## rhombohedral Cd₆SeTe₅ [R3]
DD-PBE0 results
computed lowest direct band-gap energy E_dir: 1.371 eV

## orthorhombic tin monosulfide [Pnma]
DFT-HSE06 results
computed lowest direct band-gap energy E_dir: 1.161 eV
experimental value: smallest direct gap 1.3 eV (orthorhombic, bulk)

## CsVOBrCl3 [P1], -1% biaxial strain in the (100) plane
AM05 results
computed lowest direct band-gap energy E_dir: 0.870 eV

## trigonal HfPt₂Se₅Te [P3m1]
r²SCAN+rVV10 results
remark: doubtful: the gap is so narrow that the bands may be crossed or inverted
computed lowest direct band-gap energy E_dir: 0.839 eV

## Li2MgHgSb2 [P-4m2]
LC-ωPBE results
computed lowest direct band-gap energy E_dir: 4.737 eV

## hexagonal lithium peroxide [P6₃/mmc], +1% isotropic strain within the (112̄0) plane
BEEF-vdW results
computed lowest direct band-gap energy E_dir: 2.087 eV
experimental value: unstrained LiO (P63/mmc): optical gap 3.0 eV (powder, 295 K, UV/Vis diffuse reflectance)

## trigonal CsNaSeF₆ [P312], +2% isotropic strain within the (0001) plane
DD-r²SCANH results
computed lowest direct band-gap energy E_dir: 8.624 eV

## trigonal ordered Mg₀.₂₅Hg₀.₁₂₅Zn₀.₆₂₅Se [P3m1]
evGW0@r²SCAN results
computed lowest direct band-gap energy E_dir: 1.675 eV

## cubic TaRuAs [F4̄3m]
evGW0@r²SCAN results
computed lowest direct band-gap energy E_dir: 1.535 eV

## pyrite-type tin dioxide, +1.5% shear, axes [110] and [001]
HISS results
computed lowest direct band-gap energy E_dir: 4.192 eV
strain energy per atom: 1.064 meV per atom
shearing stress: 2.117 GPa
experimental value: unstrained SnO2 (P42/mnm): band gap 3.5 eV (approximate)

## monoclinic Ag₂PbBr₄ [C2/m]
DFT-HSE06 results
computed lowest direct band-gap energy E_dir: 3.768 eV

## monoclinic Ba₆SeTe₃S₂ [C2]
DFT-PBEsol results
computed lowest direct band-gap energy E_dir: 1.763 eV

## monoclinic potassium hexabromohafnate [C2/m], at the lattice parameters of Tl₂HfBr₆
DFT-HSE06 results
computed lowest direct band-gap energy E_dir: 4.425 eV

## tetragonal ordered AgBa₀.₅Sr₀.₅Sb [P4̄m2], at the lattice parameters of Na₂BaSrSb₂
DFT-HSE06 results
computed lowest direct band-gap energy E_dir: 0.788 eV

## Zn4STe3 [P3m1]
DFT-HSE06 results
computed lowest direct band-gap energy E_dir: 1.396 eV

## Ca2Y2AgAuTe6 [Amm2], +2% biaxial strain in the (001) plane
DFT-PBEsol results
computed lowest direct band-gap energy E_dir: 0.839 eV

## trigonal NaSnGaF₆ [P312]
DFT-HSE06 results
computed lowest direct band-gap energy E_dir: 5.286 eV
harmonic mean of the directional hole effective masses: 1.063 m_e

## LuAlO3 [P21/m], on the lattice of ScAlO3
DFT-HSE06 results
computed lowest direct band-gap energy E_dir: 6.662 eV

## SiP [R-3m]
r²SCAN+D3(BJ) results
computed lowest direct band-gap energy E_dir: 2.278 eV
experimental value: SiP (Cmc21): band gap 1.71 eV

## rhombohedral IGZO [R3m], ε = +1.5% along [11̄00], all other strain components zero
DFT-r2SCAN results
computed lowest direct band-gap energy E_dir: 1.699 eV
experimental value: unstrained InGaZnO4 (R-3m): band gap 3.27 eV (powder, optical gap)

## tetragonal K₂SrSiO₄ [I4̄2m]
DFT-r2SCAN results
computed lowest direct band-gap energy E_dir: 4.198 eV

## LaSH [P-6m2]
DFT-r2SCAN results
computed lowest direct band-gap energy E_dir: 2.881 eV

## orthorhombic HgP₂ [Pna2₁], -1.5% uniaxial deformation along [001]
DD-PBE0+SOC results
computed lowest direct band-gap energy E_dir: 1.748 eV

## rhombohedral MgAcGeBr [R3̄m], 0.5 GPa
HSE06+D3(BJ) results
computed lowest direct band-gap energy E_dir: 1.510 eV

## tetragonal ordered MgSe₀.₄Te₀.₆ [I4̄m2], -1.6% uniaxial deformation along [001]
TM results
computed lowest direct band-gap energy E_dir: 2.574 eV

## NaInTe2 [C2]
TASK results
computed lowest direct band-gap energy E_dir: 1.830 eV

## monoclinic yttrium pyrogermanate [C2/m], +2% (001) biaxial strain, out-of-plane dimension fixed
evGW0@r²SCAN results
computed lowest direct band-gap energy E_dir: 6.569 eV

## monoclinic Cd₃Zn₃S₂Te₄ [Cm]
evGW0@r²SCAN results
computed lowest direct band-gap energy E_dir: 1.296 eV

## rhombohedral zinc silicon nitride [R3m], 15 GPa
r²SCAN+D4 results
computed lowest direct band-gap energy E_dir: 1.542 eV

## trigonal ordered CdPbSe₀.₅Te₁.₅ [P3m1]
DFT-HSE06 results
computed lowest direct band-gap energy E_dir: 2.079 eV

## reidite-type hafnium silicate, +1.2% isotropic strain within the (110) plane
DFT-HSE06 results
computed lowest direct band-gap energy E_dir: 6.814 eV

## rhombohedral CSi₇ [R3m]
GFN1-xTB (tight binding) results
remark: doubtful: the gap is so narrow that the bands may be crossed or inverted
computed lowest direct band-gap energy E_dir: 0.160 eV